{"compound": "As4Ta5", "space_group": "I4/m", "system": "neutral V_Ta (12-fold site), 27 atoms/cell", "method": "PBEsol", "mean outward relaxation of the nearest neighbours around the defect [angstrom]": -0.041, "maximum atomic displacement in the host lattice [angstrom]": 0.059}
{"compound": "K2NbO6Ta", "space_group": "Fm-3m", "system": "neutral V_K, relative to the pure elements, supercell of 40 atoms", "method": "PBE", "remark": "doubtful: it includes the strain energy of another functional's geometry", "defect formation energy [eV]": 4.31}
{"compound": "lanthanum yttrium oxide (LaYO3)", "space_group": "P3m1", "system": "(11-20)-oriented surface, d_slab = 7.6 Å", "method": "HSE06@PBE", "E_vac − E_CBM [eV]": 1.07}
{"compound": "B2 CoFe", "space_group": "Pm-3m", "system": "neutral V_Fe, supercell of 32 atoms, under iron-rich conditions", "method": "PBEsol", "remark": "doubtful: it includes the strain energy of another functional's geometry", "defect formation energy [eV]": 2.03}
{"compound": "FeTe2Zr6", "space_group": "P31m", "system": "Se_Te, substitution level 1/6", "method": "PET-MAD-S 1.6 (machine-learned potential)", "energy of substitution [eV]": -0.58}
{"compound": "Pb4Se5Sn", "space_group": "I4/mmm", "method": "PET-OMat-S (machine-learned potential)", "mean atomic volume [Å3/atom]": 29.6}
{"compound": "germanium monohydride (GeH)", "space_group": "P-3m1", "system": "free-standing 2D crystal, 2L", "method": "PBE0@PBE", "calculated band gap Eg [eV]": 2.60}
{"compound": "MoS2Te2W", "space_group": "P-6m2", "system": "neutral H_i, -0.75% biaxial epitaxial strain on (0001) (ordered-phase indexing), 24-atom simulation cell, elemental phases as reference", "method": "LDA", "remark": "doubtful: it includes the strain energy of another functional's geometry", "defect formation energy [eV]": 0.03}
{"compound": "B4Ga2InN8Sc", "space_group": "C2", "method": "PBEsol", "calculated band gap Eg [eV]": 2.48}
{"compound": "CoNiSi4", "space_group": "R-3m", "method": "r2SCAN", "mean atomic volume [Å3/atom]": 12.6}
{"compound": "AlCdGa3O8Zn", "space_group": "Cm", "method": "MACE-MPA-0 (machine-learned potential)", "bulk modulus K [GPa]": 173}
{"compound": "FeSi-type RhSn", "system": "(001)-oriented surface, d_slab = 5.1 Å", "method": "PW91", "remark": "doubtful: it includes the strain energy of another functional's geometry", "surface energy per unit area [J m-2]": 0.81}
{"compound": "lanthanum dititanate (La2Ti2O7)", "space_group": "Cmc2_1", "system": "Sc_Ti (5-fold site), substitution level 1/8", "method": "PBEsol", "lattice parameter a [angstrom]": 3.911, "b-axis length [angstrom]": 25.85, "cell length c [angstrom]": 5.520, "doped-site bond distance d_avg, averaged over the 5 nearest neighbours [angstrom]": 2.041, "change in cell volume per atom [%]": 1.981}
{"compound": "InNbSi2", "space_group": "R3m", "system": "(11-20)-oriented surface, d_slab = 5.2 Å", "method": "LDA", "density of states N(E) averaged over approximately EF ± 0.2 eV [states/eV per atom]": 0.494}
{"compound": "AuLi2NiO4", "space_group": "I-4m2", "system": "(100)-oriented surface, d_slab = 4.3 Å", "method": "r2SCAN", "remark": "doubtful: it includes the strain energy of another functional's geometry", "surface energy per unit area [J m-2]": 0.61}
{"compound": "galena (lead sulfide)", "space_group": "Fm-3m", "method": "r2SCAN+rVV10", "mean atomic volume [Å3/atom]": 26.3, "measured": "volume 25.98 Å³/atom (200 K, diffraction)"}